First-principles data

| formula | symmetry | case | theory | volume [Å³ per atom] | expt. |
|---|---|---|---|---|---|
| PbSrZrSnO6 | P4/mmm | at 5 GPa | SevenNet-0 (machine-learned potential) | 14.0 | - |
| ordered Cs0.5K0.5 | Pm-3m | -2% biaxial strain in the (001) plane | WC | 91.7 | - |
| Sn2CGe | R3m | - | DFT-PBEsol | 21.8 | - |
| scandium indium aluminum oxide (Sc2InAlO6) | R3 | R3 order with 46% unlike pairs | MACE-MPA-0+D3(BJ) (machine-learned potential) | 11.1 | - |
| Ti-Nb-Al compound TiNbAl6 | Cmmm | -1.5% uniaxial strain along [100] | DFT-PBEsol | 15.4 | - |
| cubic TiPbO3 | Pm-3m | at 12 GPa | DFT-PBE | 11.8 | TiPbO3 (P4mm) at ambient pressure: volume 12.63 Å³/atom (diffraction) |
| AlIn3P2As2 | R3m | +1.5% uniaxial strain along [1-100] | DFT-PBE | 26.6 | - |
| WV3Se7Te | P3m1 | - | PBE+D3(BJ) | 20.0 | - |